Computed values

## ordered GaP$_{0.2}$As$_{0.8}$ [I-4], at the lattice parameters of In$_5$PAs$_4$
HSE06 hybrid DFT results
calculated band gap: 0.00 eV
experimental value: unstrained GaP0.2As0.8 (alloy, F-43m): band gap 1.62 eV (300 K)

## MgSiO$_3$ post-perovskite
PBEsol+D3(BJ) results
calculated smallest direct gap: 5.237 eV
experimental value: MgSiO3 (enstatite, Pbca): band gap 8.8 eV (300 K, normal-incidence specular reflectance)

## Mn$_2$IrSn [F-43m]
PET-OMat-S (machine-learned potential) results
remark: not the ground state
lowest optical phonon at the zone centre (negative if imaginary): 109.4 cm⁻¹

## SOCl$_2$ [P2$_1$/m], pressurized to 2 GPa
HSE03 results
calculated smallest direct gap: 4.407 eV